α-strontium metatantalate | BLYP | volume 13.9 Å³ per atom [expt.: volume = 13.12 Å³/atom (diffraction)]
monoclinic iodine monochloride (ICl) (P2<sub>1</sub>/c, monoclinic) | r²SCANh | volume 37.3 Å³ per atom [expt.: volume = 35.72 Å³/atom (diffraction)]
double perovskite Cs2TlAgBr6 | PBE0 | volume 35.3 Å³ per atom
1T-hafnium ditelluride | r²SCAN+rVV10 | volume 30.9 Å³ per atom
tetragonal tin(IV) fluoride (SnF<sub>4</sub>) (I4/mmm, tetragonal) | r2SCAN | volume 13.1 Å³ per atom [expt.: volume = 13.01 Å³/atom (diffraction)]
orthorhombic calcium gallate (CaGa<sub>2</sub>O<sub>4</sub>) (Pna2<sub>1</sub>, orthorhombic) | PBEsol | volume 13.0 Å³ per atom [expt.: volume = 12.69 Å³/atom (diffraction)]
orthorhombic mercuric sulfate (HgSO<sub>4</sub>) (Pmn2<sub>1</sub>, orthorhombic) | r²SCAN+rVV10 | volume 12.6 Å³ per atom [expt.: volume = 12.59 Å³/atom (diffraction)]
Fe2CoGa (F-43m) | r²SCAN+rVV10 | volume 11.6 Å³ per atom [expt.: Fe2CoGa (Fm-3m): volume = 11.99 Å³/atom (diffraction)]
cubic iron disulfide | HSEsol | volume 12.8 Å³ per atom [expt.: volume = 13.25 Å³/atom (295 K, diffraction)]
hexagonal iron germanide | PBEsol | volume 13.8 Å³ per atom [expt.: FeGe (P213): volume = 12.89 Å³/atom (diffraction)]
YAuGe (P63mc) | BEEF-vdW | volume 21.6 Å³ per atom [expt.: volume = 20.52 Å³/atom (diffraction)]
tetragonal copper iron selenide (CuFeSe<sub>2</sub>) (P-42m, tetragonal) | r2SCAN | volume 21.5 Å³ per atom [expt.: CuFeSe2 (P-42c): volume = 21.12 Å³/atom (diffraction)]
HoNiSb (F-43m) | RPBE | volume 21.8 Å³ per atom [expt.: volume = 20.74 Å³/atom (diffraction)]
LiEuPSe4 (Ama2) | PBE0 | volume 26.5 Å³ per atom
antifluorite sodium telluride | r2SCAN | volume 32.1 Å³ per atom [expt.: volume = 32.60 Å³/atom (diffraction)]
rhombohedral thallium(I) oxide (Tl<sub>2</sub>O) (R-3m, rhombohedral) | r²SCAN0 | volume 23.5 Å³ per atom [expt.: volume = 22.51 Å³/atom (diffraction)]
cubic HoPt<sub>3</sub> (Pm-3m, cubic) | PBE+D3 | volume 16.7 Å³ per atom [expt.: volume = 16.78 Å³/atom (diffraction)]
cubic AuIn<sub>2</sub> (Fm-3m, cubic) | RPBE | volume 26.0 Å³ per atom [expt.: volume = 22.91 Å³/atom (diffraction)]
hcp Sc (P63/mmc) | HSE06 | volume 25.1 Å³ per atom [expt.: volume = 24.97 Å³/atom (diffraction)]
rhombohedral AgBiP<sub>2</sub>Se<sub>6</sub> (R-3, rhombohedral) | r²SCAN-L | volume 27.1 Å³ per atom [expt.: volume = 25.30 Å³/atom (293 K, diffraction)]
orthorhombic potassium triniobate (KNb<sub>3</sub>O<sub>8</sub>) (Cmcm, orthorhombic) | revTPSS | volume 15.4 Å³ per atom [expt.: volume = 14.91 Å³/atom (diffraction)]
titanite-type CaSi2O5 (C2/c) | RPBE | volume 10.6 Å³ per atom [expt.: volume = 10.00 Å³/atom (diffraction)]
monoclinic K<sub>3</sub>Cr<sub>2</sub>P<sub>3</sub>S<sub>12</sub> (P2<sub>1</sub>/c, monoclinic) | BLYP (remark: it relaxed far from the starting structure) | volume 31.6 Å³ per atom [expt.: volume = 26.15 Å³/atom (diffraction)]
monoclinic Tl<sub>3</sub>CuNb<sub>2</sub>Se<sub>12</sub> (P2<sub>1</sub>/c, monoclinic) | revPBE (remark: it relaxed far from the starting structure) | volume 40.7 Å³ per atom [expt.: volume = 26.09 Å³/atom (175 K, diffraction)]
orthorhombic CsPbI<sub>2</sub>Br (Pnma, orthorhombic) | r²SCAN-L | volume 45.7 Å³ per atom [expt.: CsPbI2Br (P21/m): volume = 48.16 Å³/atom (295 K, diffraction)]
orthorhombic yttrium fluoride (Pnma, orthorhombic) | r²SCANh | volume 11.9 Å³ per atom [expt.: volume = 11.96 Å³/atom (diffraction)]
triclinic TlInP<sub>2</sub>Se<sub>6</sub> (P-1, triclinic) | vdW-DF-cx | volume 25.9 Å³ per atom [expt.: volume = 26.06 Å³/atom (175 K, diffraction)]
HoIr2 (Fd-3m) | MS2 | volume 17.3 Å³ per atom [expt.: volume = 17.51 Å³/atom (diffraction)]
CsSbS2 (P21/c) | vdW-DF-cx | volume 31.5 Å³ per atom [expt.: volume = 32.64 Å³/atom (diffraction)]
cubic Laves phase ScIr<sub>2</sub> | LDA | volume 16.0 Å³ per atom [expt.: volume = 16.53 Å³/atom (diffraction)]
cubic Laves phase MgCu<sub>2</sub> | HSEsol | volume 14.2 Å³ per atom [expt.: volume = 14.42 Å³/atom (diffraction)]
USi3 (Pm-3m) | vdW-DF-cx | volume 16.1 Å³ per atom [expt.: volume = 16.44 Å³/atom (diffraction)]